## cubic intermetallic TiRuRhGa(100) (space group F-43m, No. 216), TiGa termination above RuRh
r2SCAN meta-GGA results
work function: 3.87 eV

## hexagonal La3MgAlS7 (lanthanum magnesium aluminum sulfide) (space group P6_3, No. 173), F_S, 6c position, (x, y, z) = (0.1, 0.58, 0.27)
r²SCAN with HSE06 band edges results
remark: further charges may be stable
transition level above valence band (+1/-1): 3.02 eV
transition level below conduction band (+1/-1): 0.35 eV

## trigonal LiCaYBr6 (lithium calcium yttrium bromide) (space group P-31c, No. 163), v_Br
r²SCAN+rVV10 with HSE06 band edges results
transition level above valence band (+1/0): 4.05 eV
transition level below conduction band (+1/0): 1.17 eV
transition level above valence band (0/-1): 4.79 eV
transition level below conduction band (0/-1): 0.42 eV

## CrBO3 (space group R-3c)
r²SCAN+U results
calculated least direct gap: 2.77 eV

## β-strontium cyanamide, O_N
DD-RSH-CAM results
transition level above valence band (+1/0): 4.32 eV
transition level below conduction band (+1/0): 1.66 eV
transition level above valence band (0/-1): 4.55 eV
transition level below conduction band (0/-1): 1.43 eV

## BaLa2ZnO5 (space group I4/mcm), La vacancy
r²SCAN with HSE06 band edges results
remark: further charges may be stable
transition level above valence band (+1/0): 0.64 eV
transition level below conduction band (+1/0): 4.01 eV
transition level above valence band (-2/-3): 1.13 eV
transition level below conduction band (-2/-3): 3.52 eV

## triclinic Ca5Ge3O11(100) (space group P-1, No. 2), 2 O termination above Ca (out of CaGe), Ge (out of CaGe) and 2 O
r2SCAN meta-GGA results
filled surface states above valence top: 0.21 eV
empty surface states below conduction bottom: 0.12 eV
tensile surface stress averaged over directions: 0.4 N/m

## monoclinic HfV2O6 (hafnium vanadium oxide) (space group C2/m, No. 12)
r²SCAN+U results
nearest neighbours (V–O): 1.68 Å
nearest neighbours (Hf–O): 2.07 Å

## orthorhombic Zn5Te4S (space group Imm2, No. 44), Li_Zn, 2a (0, 0, 0)
DD-RSH-CAM results
transition level above valence band (0/-1): 0.05 eV
transition level below conduction band (0/-1): 2.31 eV

## UPdSb (space group P63/mmc), (10-10) surface, ending in PdSb over 2 U
r2SCAN meta-GGA results
moment within spheres of topmost atoms (U): 2.72 μB

## Ca3Zn3Te2O12 garnet, v_O
r²SCAN with HSE06 band edges results
remark: further charges may be stable
unpaired electrons (charge +2): 0.00
unpaired electrons (charge +1): 1
unpaired electrons (charge 0): 0.00

## ZrxTi1−xTe2 (x = 0.476) (space group P-3m1, No. 164), configurationally random alloy
r²SCAN+rVV10 results
mixing energy: 12.6 meV/atom
interaction parameter: 0.151 eV per shared site
density: 6.18 g/cm³
volume above Vegard's law: 0.1 %

## tetragonal AgCu2NbSe4 (silver copper niobium selenide) (space group P-42m, No. 111), H_i
r²SCAN+rVV10 with HSE06 band edges results
unpaired electrons (charge +1): 0.00
unpaired electrons (charge 0): 1
unpaired electrons (charge -1): 0.00

## monoclinic Mg2Cd2Te3Se (space group C2, No. 5), v_Se, growth conditions giving the lowest defect formation energy
r²SCAN+rVV10 with HSE06 band edges results
formation energy with Fermi level at valence band top (charge +2): -0.33 eV
formation energy with Fermi level at valence band top (charge +1): 1.12 eV
formation energy with Fermi level at valence band top (charge 0): 1.64 eV
formation energy with Fermi level at valence band top (charge -1): 3.92 eV
formation energy with Fermi level at valence band top (charge -2): 6.30 eV

## orthorhombic ZnBe2S3 (zinc beryllium sulfide) (space group Fdd2, No. 43), S_Zn, growth conditions giving the lowest defect formation energy
r²SCAN with HSE06 band edges results
formation energy with Fermi level at valence band top (charge +2): 1.40 eV
formation energy with Fermi level at valence band top (charge +1): 1.70 eV
formation energy with Fermi level at valence band top (charge 0): 2.69 eV
formation energy with Fermi level at valence band top (charge -1): 5.01 eV
formation energy with Fermi level at valence band top (charge -2): 7.42 eV

## tetragonal MgHgTe2 (magnesium mercury telluride) (space group I-42d, No. 122), H_i, growth conditions giving the lowest defect formation energy
r²SCAN+rVV10 with HSE06 band edges results
formation energy with Fermi level at valence band top (charge +1): 0.84 eV
formation energy with Fermi level at valence band top (charge -1): 3.02 eV

## CdZnO2 (space group Pna21), Al on Zn's site
r²SCAN with HSE06 band edges results
remark: Its formation energy is below zero at every Fermi level, so either the crystal takes up this defect in bulk, or a competing phase that would limit it isn't listed
transition level above valence band (+1/0): 1.58 eV
transition level below conduction band (+1/0): 0.02 eV

## tetragonal SrCaSe2 (strontium calcium selenide) (space group P4/nmm, No. 129), Sr_i
r²SCAN+rVV10 with HSE06 band edges results
remark: further charges may be stable
unpaired electrons (charge +2): 0.00
unpaired electrons (charge +1): 1

## AgZn3GaS5 (space group P1), F on S's site, site 1a at 0.1 0.13 0.4
r²SCAN with HSE06 band edges results
emission width at 300 K (hole capture at charge -1): 0.44 eV

## NaCl-type rhodium monohydride(110), RhH termination above RhH
r2SCAN meta-GGA results
outer atoms move out from slab middle (Rh): -0.12 Å
outer atoms move out from slab middle (H): -0.10 Å

## tetragonal intermetallic V2Ru(101) (space group I4/mmm, No. 139), V termination above Ru
r2SCAN meta-GGA results
tensile surface stress averaged over directions: 2.5 N/m

## monoclinic Tl3BS3 (space group P2_1/m, No. 11), N_S, crystallographic site 2e at (0.33, 0.25, 0.57), synthesis conditions most favoring the defect
r²SCAN with HSE06 band edges results
formation energy with Fermi level at valence band top (charge +1): 2.97 eV
formation energy with Fermi level at valence band top (charge 0): 3.49 eV
formation energy with Fermi level at valence band top (charge -1): 4.10 eV

## Ba2InAlSe5 (space group Cmc21), (130) surface, ending in 2 Se over 2 Se
r²SCAN+rVV10 results
filled surface states above valence top: 0.20 eV
tensile surface stress averaged over directions: 0.5 N/m

## Ge7Si9 (space group Pm), Ge vacancy, site 1a at 0.63 0 0.63
r²SCAN with HSE06 band edges results
unpaired electrons (charge 0): 2

## orthorhombic Rb6Si10O23 (space group Amm2, No. 38)
r2SCAN meta-GGA results
volume: 15.8 Å³/atom
measured: volume 15.73 Å³/atom (diffraction)

## monoclinic GeAsSe (space group C2/m, No. 12), F_Se
r²SCAN+rVV10 with HSE06 band edges results
transition level above valence band (+1/-1): 0.26 eV
transition level below conduction band (+1/-1): 0.82 eV

## cubic Ba2GaNbO6 (barium gallium niobium oxide) (space group Fm-3m, No. 225), Si_Ga
r²SCAN with HSE06 band edges results
remark: further charges may be stable
zero phonon line (hole capture at charge 0): 4.06 eV
relaxation energy (hole capture at charge 0): 0.84 eV
mean phonon energy (hole capture at charge 0): 78 meV
lower bound on the Huang Rhys factor (hole capture at charge 0): 10.8
classical barrier to nonradiative capture (hole capture at charge 0): 3.08 eV
emission peak if radiative (hole capture at charge 0): 3.22 eV

## monoclinic AgAuTeSe3 (space group P2_1/m, No. 11), F_Se, site multiplicity 2, Wyckoff letter e, coordinates 0.4 0.25 0.35
r²SCAN+rVV10 with HSE06 band edges results
transition level above valence band (+1/0): 0.07 eV
transition level below conduction band (+1/0): 0.15 eV

## orthorhombic ScTaO4 (scandium tantalate) (space group Pnc2, No. 30), v_Ta[0], at the Ta-rich extreme
r2SCAN meta-GGA results
unrelaxed formation energy: 19.85 eV
change of net moment: 1 μB

## orthorhombic BaMgF4 (barium magnesium fluoride) (space group Cmcm, No. 63), (110)-oriented surface, F termination above Ba, from the bulk band edges
r2SCAN meta-GGA results
electron affinity: -0.75 eV

## tetragonal intermetallic ZrTiBi(001) (space group I4/mmm, No. 139), Zr termination above Bi
r2SCAN meta-GGA results
moment within spheres of topmost atoms (Ti): 0.58 μB

## triclinic NaZn2(SO3)2(OH)·H2O (space group P-1, No. 2)
r²SCAN+rVV10 results
nearest neighbours (H–O): 0.98 Å
nearest neighbours (S–O): 1.52 Å
nearest neighbours (Zn–O): 2.04 Å
nearest neighbours (Na–O): 2.34 Å